Crystal, Symmetry, System, observed, Functional, Result
RuPt12Pd3, P4/mmm, "Ga atom occupying a Pt lattice site (site 3 of 5), sublattice concentration 1/24", -, AM05, density of states within about 0.4 eV of the Fermi level 1.375 states/eV per atom
MgPtIn, I4mm, "(100)-oriented surface, 13.9 Å thick film", -, HSE06, theoretical band gap 0.00 eV
Pt3Au2, P-3m1, "neutral Au vacancy, 35-atom cell, Au-rich", -, r2SCAN, formation energy 0.50 eV
Co2GaAl, Fm-3m, -, -, MVS, theoretical band gap 0.00 eV
Hg3Zn3SeTe5, Pm, "neutral Hg vacancy defect (site 2 of 3), vs. pure elements, 24 atoms/cell", -, r2SCAN+D3(BJ)-ATM+SOC, formation energy 1.50 eV
PrGeSi, Imma, -, -, PBEsol, theoretical band gap 0.00 eV
CuP2BiSe6, R-3, "2D form, 1-layer slab", "bulk CuP2BiSe6 (P-31c): band gap 1.2 eV (powder, 295 K, diffuse reflectance)", HSE06+D3, theoretical smallest direct gap 2.613 eV
terbium oxytelluride, I4/mmm, -, -, PBEsol, theoretical band gap 0.00 eV